Calculated properties

formula, space group, system, functional, remark, result, experiment
Al₅P₃As₂, "R3m, no. 160", +2% [0001] uniaxial strain, PBE, -, mean transverse strain ε_trans -0.383 %, -
TiPtS₃Se, -, "sheet, lattice fixed to that of SnPtS₃Se", r2SCAN, doubtful, CBM depth below vacuum 5.55 eV, -
Ca₂AuN, "Fm-3m, no. 225", pressure: 2.5 GPa, PBE, -, atomic volume 19.0 Å³ per atom, Ca2AuN (Cmcm) at ambient pressure: volume 19.89 Å³/atom (diffraction)
LiNbO₃, "C2/m, no. 12", +1% biaxial strain parallel to (001), PBE, -, lattice constant a 5.142 Å; unit-cell parameter b 9.858 Å; unit-cell parameter c 5.171 Å; density ρ 3.786 g/cm3; average nearest-neighbour interatomic distance 1.969 Å; minimum first-shell distance around O 1.948 Å, unstrained LiNbO3 (R3c): density 4.63 g/cm³ (single crystal)
InGaTe₂, -, sheet, PBE0@PBE, doubtful, CBM depth below vacuum 3.39 eV, -
MgFeB₃O₇, "Cmme, no. 67", -, r2SCAN, -, maximum atom-resolved spin moment 4.150 μB, -
BaSrPb2O6, Cmmm, -, LDA, -, atomic volume 15.1 Å³ per atom, -
Hf₃CN₂, "Immm, no. 71", -, WC, -, DOS near EF (about ±0.2 eV) 0.255 states/eV per atom, -
TaN, "P6₃mc, no. 186", -, r2SCAN+SOC, -, DOS near EF (about ±0.2 eV) 0.182 states/eV per atom; mean Fermi speed 2.838 10⁵ m/s, -
LaCoAl4, Pmma, -, PBE, -, atomic volume 18.2 Å³ per atom, volume 18.40 Å³/atom (diffraction)
W4C3, R-3m, on the lattice of Nb4C3, PBE, -, DOS near EF (about ±0.2 eV) 0.631 states/eV per atom, -
LaBiFe2O6, R3, +2% biaxial strain in the (0001) plane, RPBE, -, computed smallest valence-to-conduction band gap at the same k-point 0.957 eV, "unstrained LaBiFe2O6 (orthorhombic perovskite, Pnma): band gap 2.17 eV (ceramic, UV-Vis-NIR diffuse reflectance)"
CeNiSn, "P6₃/mmc, no. 194", pressure: 1 GPa, PBEsol, -, atomic volume 20.8 Å³ per atom, CeNiSn (Pnma) at ambient pressure: volume 21.77 Å³/atom (diffraction)
AlSn, "P-6m2, no. 187", -, PBE, -, DOS near EF (about ±0.2 eV) 0.411 states/eV per atom, -
Sn7ZnO8, Cm, -, rev-vdW-DF2, -, heat of formation -1.30 eV atom⁻¹, -
AsSbSe2Te, R3m, -, MACE-MPA-0+D3(BJ) (machine-learned potential), -, compression modulus 42 GPa, -